Calculated properties

r²SCAN+U run on Sr2LuWO6 (C2/m) finished: mean atomic volume = 13.7 Å³ per atom
GGA-PBE run on hafnium antimonide (Hf3Sb) (Pm-3n) finished: mean atomic volume = 21.7 Å³ per atom
r²SCAN+rVV10 run on AgScSe2 (P-3m1) finished: mean atomic volume = 21.5 Å³ per atom
r²SCAN run on cesium manganese oxide (Cs5MnO4) (P-1) finished: mean atomic volume = 26.9 Å³ per atom
r²SCAN run on lanthanum molybdenum nitride (LaMoN3) (R-3c), non-spin-polarized finished: mean atomic volume = 12.6 Å³ per atom
r²SCAN run on KCd2TlSn (P4/nmm) finished: mean atomic volume = 29.7 Å³ per atom
HSE run on lutetium copper sulfide (LuCu3S3) (R-3) finished: mean atomic volume = 17.4 Å³ per atom
r²SCAN+rVV10 run on potassium triiodide (Pnma) finished: mean atomic volume = 40.6 Å³ per atom
r²SCAN+U+rVV10 run on Pb2FeO3Br (P4/nmm) finished: mean atomic volume = 17.0 Å³ per atom
r²SCAN run on sodium tin trifluoride (P63mc) finished: mean atomic volume = 17.7 Å³ per atom
r²SCAN+U+rVV10 run on lithium nickel dioxide (I41/amd) finished: mean atomic volume = 8.2 Å³ per atom
r²SCAN run on UCuPO (P4/nmm) finished: mean atomic volume = 14.8 Å³ per atom; vs lab value: volume = 14.70 Å³/atom (153 K, diffraction)